DFT-PBEsol gives trigonal AsGa₂N (space group P3m1) (remark: doubtful) a c-axis unscreened plasma energy of 1.942 eV and a c-axis resistivity scaling figure of merit (ρ0λ) of 77.43 10⁻¹⁶ Ω m².
DFT-HSE06 gives half-Heusler GePtTi ([001] axis strained uniaxially by +2%) a crystal density of 9.995 g/cm3, an average nearest-neighbour interatomic distance of 2.573 Å, a shortest Pt–X distance (X in the first shell) of 2.573 Å, a distance from Pt to its farthest first-shell neighbor of 2.573 Å and an average strain perpendicular to the loading direction of -0.735 %.
SevenNet-l3i5 (machine-learned potential) gives orthorhombic SeSr₄Te₃ (space group Cmmm) a lowest ω_opt(Γ) (< 0 if imaginary) of 41.63 cm-1.
DFT-r2SCAN predicts that tetragonal AuHf₂Ni (space group P4mm) (at the lattice parameters of Ti₂NiAu) has an average nearest-neighbour interatomic distance of 2.626 Å and a mean Hf-site bond distance (CN = 14) of 2.912 Å.
DFT-PBEsol predicts that SrCO3 (space group R3m) (+0.75% uniaxial strain along [0001]) has a volume per atom of 12.7 Å3/atom. Measurements on unstrained SrCO3 (Pnma) find a volume of 12.84 Å³/atom (diffraction).
DFT-PBEsol gives tetragonal GeIr₆Si (space group I4̄2m) a lowest ω_opt(Γ) (< 0 if imaginary) of 67.03 cm-1.
r²SCAN+D3(BJ) predicts that monoclinic C₂H₃CuClN (space group P2₁/m) has a crystal density of 2.369 g/cm3, an average nearest-neighbour interatomic distance of 1.341 Å, a unit cell dimension a of 3.564 Å, a b lattice parameter of 6.252 Å, a lattice constant c of 8.821 Å and a β (conventional cell) of 92.55 deg.
DFT-PBEsol gives trigonal CaGa₂Pt₂Sr (space group P3̄m1) (at the lattice parameters of SrYPt₂Ga₂) a computed band gap of 0.00 eV.
DFT-PBEsol predicts that ScZn2 (space group P6/mmm) has a lowest ω_opt(Γ) (< 0 if imaginary) of 115.4 cm-1.
DFT-HSE06 gives tetragonal Li₂SiSrTe₄ (space group I4̄2m) (+0.8% (001) biaxial strain) (remark: without LO-TO splitting) a highest-frequency Γ mode without LO–TO splitting of 363 cm-1.
DFT-PBEsol predicts that monoclinic Ca₂GeS₄Sn (space group P2/m) has a lowest ω_opt(Γ) (< 0 if imaginary) of -35.46 cm-1.
DFT-PBEsol predicts that monoclinic sodium azide has a computed band gap of 3.92 eV.
DFT-r2SCAN gives tetragonal Al₃In₂P₅ (space group I4̄m2) (external pressure of 2 GPa) a lowest ω_opt(Γ) (< 0 if imaginary) of 59.09 cm-1.
MS-B86bl gives monoclinic Mo₂SSeTe₂ (space group Pm) an average DOS within approximately ±0.2 eV of the Fermi level of 0.238 states/eV per atom.
DFT-r2SCAN gives hexagonal AlAuCa (space group P6̄2m) (at the lattice parameters of CaCuAl) an intrinsic resistivity at 300 K of 18.2 micro-ohm cm.
DFT-PBEsol predicts that WNbC2 (space group P31m) has an intrinsic resistivity at 300 K of 48.7 micro-ohm cm.
DFT-r2SCAN gives Li2AcBS4 (space group I-42m) a hole effective mass (harmonic mean over directions) of 0.790 m_e.
DFT-r2SCAN gives rhombohedral CuLuNiZn (space group R3m) a crystal density of 9.431 g/cm3, an average nearest-neighbour interatomic distance of 2.499 Å, a unit cell dimension a of 4.137 Å, a lattice constant c of 12.92 Å and a mean Lu-site bond distance (CN = 14) of 3.000 Å.
B1WC predicts that rhombohedral AlBN₂ (space group R3m) has a computed lowest direct bandgap of 5.278 eV.
DFT (LDA) predicts that tetragonal F₄Tl₂V (space group I4/mmm) (+1.6% (001) biaxial strain) has an average DOS within approximately ±0.2 eV of the Fermi level of 0.407 states/eV per atom, an electron spin polarization in an energy window around EF of 83.87 % and a maximum local spin moment of 2.857 Bohr magnetons.
SG4 gives trigonal C₄Si₂VW (space group P3m1) (at the lattice parameters of NbWSi₂C₄) an average DOS within approximately ±0.2 eV of the Fermi level of 0.320 states/eV per atom.
PET-MAD-S 1.6 (machine-learned potential) predicts that tetragonal BaFNaSe (space group P4/nmm) (remark: without LO-TO splitting) has a highest-frequency Γ mode without LO–TO splitting of 298 cm-1.
DFT-r2SCAN predicts that orthorhombic Ag₄GaInZn₂ (space group Cmmm) ([001] axis strained uniaxially by -0.75%) has a computed band gap of 0.00 eV.
WC gives HfO2 (space group Pca21) (-0.5% uniaxial strain along [100]) a computed band gap of 4.22 eV. Experiment gives unstrained HfO2 (phase not stated) a band gap of 5.5 eV (bulk).
PET-OMat-S (machine-learned potential) predicts that tetragonal Al₅CuNbTi (space group P4/mmm) has an E_f of -0.28 eV atom⁻¹.
DFT-r2SCAN gives wurtzite GaP (space group P63mc) (+3.6% biaxial strain in the (10-10) plane) a lattice constant c of 6.564 Å, a crystal density of 3.917 g/cm3, an average nearest-neighbour interatomic distance of 2.368 Å, a shortest P–X distance (X in the first shell) of 2.368 Å, a distance from P to its farthest first-shell neighbor of 2.438 Å and a lattice strain Δd/d0 of the (101̄0) planes of -1.675 %. Measurements on GaP (P63mc) find a = 3.842, c = 6.335 Å (nanostructure, synchrotron X-ray diffraction). Measurements on unstrained GaP (cubic -43m, F-43m) find a density of 4130 kg/m³, or 4.13 g/cm³.
HISS+SOC predicts that AlB3AsSb3 (space group Pmm2) has a computed band gap of 1.26 eV.
DFT-HSE06 gives MgLaAg2Cu2 (space group P-3m1) (remark: without LO-TO splitting) a highest-frequency Γ mode without LO–TO splitting of 219 cm-1.
DFT-PBEsol gives rhombohedral C₂HfNb (space group R3m) a K0 of 267 GPa.
HSEsol gives RhAs2 (space group P21/c) a computed lowest direct bandgap of 0.767 eV. When RhAs2 (P21/c) is measured, the optical gap is 1.15 eV (300 K, direct).
DFT-PBEsol gives hexagonal BaCaSe₂ (space group P6₃/mmc) (at the lattice parameters of BaCaS₂) an ε(0) of 10.6.
DFT (LDA) gives RuNi2Ag (space group R-3m) a computed band gap of 0.00 eV.